DFT results

Compound  Symmetry  Case  Method  Remark  Result  measured
NbSb2  C2/m  +1.6% biaxial strain in the (010) plane  PBEsol  doubtful  N(E) within ~0.2 eV of E_F 0.179 states/eV per atom  -
Pt  Fm-3m  -  PBEsol  -  N(E) within ~0.2 eV of E_F 1.793 states/eV per atom; avg. Fermi velocity v_F 4.345 10⁵ m/s; G_VRH 65.61 GPa; modulus of elasticity (Hill average) 183.1 GPa; C11 358.5 GPa; C12 256.5 GPa  shear modulus = 61.2 GPa (fcc), Young's modulus = 170 GPa (polycrystal, wire), C11 = 347 GPa (cubic, single crystal, 298 K), C12 = 251 GPa (fcc)
FeCo  Pm-3m  -  LDA (VWN)  -  N(E) within ~0.2 eV of E_F 0.807 states/eV per atom; degree of spin polarisation around E_F -68.00 %; maximum spin magnetic moment on a single atom 2.644 μB  ordered moment = 2.9 μB (for Fe, ordered alloy, neutron diffraction and magnetometer)
simple cubic Si  -  -1% biaxial strain in the (111) plane  PW91  -  N(E) within ~0.2 eV of E_F 0.417 states/eV per atom; avg. Fermi velocity v_F 12.95 10⁵ m/s  -
La2TiNiO6  P4/mmm  -  LDA+U  -  N(E) within ~0.2 eV of E_F 0.050 states/eV per atom; degree of spin polarisation around E_F 39.93 %  -
Heusler MnPd2Sb  Fm-3m  -  PBE+D2  -  N(E) within ~0.2 eV of E_F 0.413 states/eV per atom; avg. Fermi velocity v_F 5.659 10⁵ m/s; degree of spin polarisation around E_F -16.44 %; maximum spin magnetic moment on a single atom 4.047 μB  ordered moment = 4.4 μB (for Mn, magnetic and neutron diffraction study)
NbIrCoNi  Pmmm  -  r2SCAN  -  N(E) within ~0.2 eV of E_F 0.343 states/eV per atom; avg. Fermi velocity v_F 4.303 10⁵ m/s; degree of spin polarisation around E_F -42.29 %; maximum spin magnetic moment on a single atom 1.164 μB  -
PtAu  P-6m2  +0.5% uniaxial strain along [0001]  MS2  -  N(E) within ~0.2 eV of E_F 0.503 states/eV per atom; avg. Fermi velocity v_F 7.365 10⁵ m/s; energy difference ΔE with respect to the unstrained lattice 0.324 meV atom⁻¹; longitudinal stress in uniaxial tension (+) or compression (−) 1.086 GPa  -
L12 TaCo3  Pm-3m  -  LDA  -  N(E) within ~0.2 eV of E_F 0.983 states/eV per atom; avg. Fermi velocity v_F 2.665 10⁵ m/s  -
W2GeSi  P-6m2  -  PBEsol  -  N(E) within ~0.2 eV of E_F 0.324 states/eV per atom; avg. Fermi velocity v_F 4.694 10⁵ m/s; G_VRH 116.5 GPa; modulus of elasticity (Hill average) 297.7 GPa; C11 298.8 GPa; C12 139.8 GPa  -
HfTaC2  R-3m  -  rSCAN  -  N(E) within ~0.2 eV of E_F 0.274 states/eV per atom; avg. Fermi velocity v_F 7.800 10⁵ m/s  -
ScTaB2  Pmn21  -0.75% biaxial strain in the (010) plane  LDA  -  N(E) within ~0.2 eV of E_F 0.512 states/eV per atom  -
HfTiSe4  I-4m2  at 5 GPa  PBE  -  N(E) within ~0.2 eV of E_F 0.275 states/eV per atom  -
TiTa2NbRu4  Cmmm  at 4 GPa  revPBE  -  N(E) within ~0.2 eV of E_F 0.898 states/eV per atom  -
Fe3Ni2  C2/m  -2.25% uniaxial strain along [001], other dimensions held  PBEsol  -  N(E) within ~0.2 eV of E_F 1.139 states/eV per atom; degree of spin polarisation around E_F -35.99 %; maximum spin magnetic moment on a single atom 2.439 μB; longitudinal stress in uniaxial tension (+) or compression (−) -9.306 GPa  unstrained Fe0.6Ni0.4 (alloy, Fm-3m): ordered moment = 2.44 μB (polycrystal, for Fe, 298 K, disordered, neutron scattering)
NbTaV2Si4  Pmm2  -  PBE  -  N(E) within ~0.2 eV of E_F 0.414 states/eV per atom  -
RuO2  P42/mnm  -  WC  -  N(E) within ~0.2 eV of E_F 0.565 states/eV per atom  -
CoNiSi2  Pmc21  -  PBEsol  -  N(E) within ~0.2 eV of E_F 0.343 states/eV per atom  -
Pb2RuNbO6  P4/mmm  -  LDA  -  N(E) within ~0.2 eV of E_F 0.446 states/eV per atom; degree of spin polarisation around E_F -10.41 %; maximum spin magnetic moment on a single atom 0.304 μB  -
Pd6Ge2Si  P-62m  -  PBE  -  N(E) within ~0.2 eV of E_F 0.259 states/eV per atom  -
W2Si3C5  I-4m2  -  SCAN  doubtful: the average over energy may be far from the value at the Fermi level itself, and can even change the other way  N(E) within ~0.2 eV of E_F 0.307 states/eV per atom  -
PrBi2O4I  P4/mmm  at 4 GPa  PBEsol  -  N(E) within ~0.2 eV of E_F 1.046 states/eV per atom; degree of spin polarisation around E_F 97.22 %; maximum spin magnetic moment on a single atom 1.765 μB  -
hexagonal WN  P-6m2  +0.5% uniaxial strain along [1-100]  r2SCAN  -  N(E) within ~0.2 eV of E_F 0.493 states/eV per atom; avg. Fermi velocity v_F 7.285 10⁵ m/s; energy difference ΔE with respect to the unstrained lattice 0.376 meV atom⁻¹; longitudinal stress in uniaxial tension (+) or compression (−) 2.695 GPa  -
IrCo2Ni  P21/m  -  vdW-DF  -  N(E) within ~0.2 eV of E_F 1.274 states/eV per atom; degree of spin polarisation around E_F -21.63 %; maximum spin magnetic moment on a single atom 1.627 μB  -